With HSE06, we obtain for aluminum arsenate (#20) a calculated band gap E$_{g}$ of 6.2 eV. With WC, we obtain for intermetallic CrFe$_{3}$ (#221) (remark: doubtful) a DOS within ~0.2 eV of E$_{F}$ of 0.979 states/eV per atom, a mean Fermi speed of 3.378 10⁵ m/s, a spin polarization near the Fermi level of -43.56 % and a maximum local spin moment of 1.084 Bohr magnetons. Calculations on intermetallic IrCu$_{4}$Al$_{5}$ (#123) with HSE06 yield a DOS within ~0.2 eV of E$_{F}$ of 0.245 states/eV per atom. With r2SCAN, we obtain for the hafnium cobalt silicide Hf$_{2}$Co$_{3}$Si (#194) a calculated band gap E$_{g}$ of 0.0 eV. Calculations on Hf6ScGaN (P3m1) with HISS yield a calculated band gap E$_{g}$ of 0.0 eV. With OFR2, we obtain for intermetallic TaRh$_{2}$ (#141) (remark: doubtful: it includes the strain energy of another functional's geometry) a formation enthalpy of -0.6 eV per atom. With PET-OMat-S (machine-learned potential), we obtain for V9Cu (Cmmm) a Voigt–Reuss–Hill shear modulus of 30.61 GPa, an aggregate Young's modulus Y (VRH) of 86.45 GPa, a polycrystalline Poisson's ratio ν (Hill average) of 0.412, a polycrystalline P-wave velocity of 5.607 km/s, a transverse elastic wave velocity in the polycrystal of 2.166 km/s and a Debye characteristic temperature from elastic data of 308.7 K. Calculations on intermetallic CoLi$_{7}$ (#225) with HSE06 (remark: not the ground state) yield a DOS within ~0.2 eV of E$_{F}$ of 0.388 states/eV per atom, a spin polarization near the Fermi level of -1.15 % and a maximum local spin moment of 2.073 Bohr magnetons. Calculations on beta-magnesium molybdate (uniaxial strain ε = +3% along [100]) with r2SCAN (remark: doubtful) yield a hole conductivity effective mass (directional harmonic mean) of 5.772 m_e. Calculations on intermetallic YZrPt$_{6}$ (#123) with MACE-MPA-0 (machine-learned potential) yield an incompressibility of 210 GPa. With TASK, we obtain for the cesium rhenium chloride CsReCl$_{6}$ (#166) (external pressure of 2 GPa) a total magnetic moment per atom of 0.3 μB per atom. With r2SCAN+D3(BJ), we obtain for Bi6S2Te7 (C2/m) (-4.5% biaxial strain in the (100) plane) a total energy per atom referenced to zero strain of 16.84 meV atom⁻¹ and an avg. in-plane stress (+ = tension) of -1.080 GPa. With SCAN, we obtain for the iron germanide Fe$_{3}$Ge (#223) a total magnetic moment per atom of 2.0 μB per atom. Measurements on Fe3Ge (P63/mmc) find a net moment of 1.64 μB/atom (give or take 0.09, at 5 K, by vibrating-sample magnetometry, on a polycrystal). With SOGGA, we obtain for Ge$_{3}$Sn$_{2}$SeTe$_{4}$ (#44) (+1% (001) biaxial strain) an average volume per atom of 27 Å³/atom. Calculations on intermetallic BaPd$_{2}$Cd (#59) with SevenNet-l3i5 (machine-learned potential) yield an average volume per atom of 26 Å³/atom. With r2SCAN, we obtain for intermetallic Cu$_{3}$Co$_{4}$Ni$_{5}$ (#25) (external pressure of 15 GPa) a DOS within ~0.4 eV of E$_{F}$ of 0.904 states/eV per atom, a spin polarization near the Fermi level of -68.03 % and a maximum local spin moment of 1.948 Bohr magnetons. With r2SCAN, we obtain for intermetallic CsRbCd$_{2}$Bi$_{2}$ (#99) a lowest zone-centre optic mode frequency (negative when imaginary) of 11.88 cm^-1. Calculations on silver tetrachloroaurate (#12) (using the AgAuBr$_{4}$ cell parameters) with r2SCAN+D3(BJ) yield a calculated smallest valence-to-conduction band gap at the same k-point of 1.227 eV. Calculations on Co$_{2}$PdAsTe (#11) with SevenNet-0 (machine-learned potential) yield an average volume per atom of 17 Å³/atom. Calculations on BaSc2SnO6 (P4/mmm) (on the lattice of BaAl2SnO6) with PBEsol yield a calculated band gap E$_{g}$ of 0.0 eV. With r2SCAN, we obtain for HgIn4P4Te (R3m) a cell length a of 4.234 Å, a lattice parameter c of 52.94 Å, a ρ of 5.524 g/cm³ and an average nearest-neighbor distance ⟨d$_{NN}$⟩ of 2.573 Å. Calculations on tetragonal UFe2Si2 (I4/mmm) (under biaxial strain of +1.5% in the (001) plane) with SevenNet-l3i5 (machine-learned potential) yield a lowest zone-centre optic mode frequency (negative when imaginary) of 91.93 cm^-1. With r2SCAN+rVV10, we obtain for Ac$_{2}$SeTeF$_{2}$ (#164) an average volume per atom of 25 Å³/atom. Calculations on C$_{7}$H$_{6}$N$_{4}$S (#2) (external pressure of 1.5 GPa) with LDA yield an average volume per atom of 9 Å³/atom. As measured, C7H6N4S (P-1) at ambient pressure has a volume of 11.13 Å³/atom (100 K, diffraction).